C40 VSi2 in P6_422, no. 181; r2SCAN+rVV10; volume 12.4 Å3/atom; vs experimental value: volume = 12.82 Å³/atom (diffraction)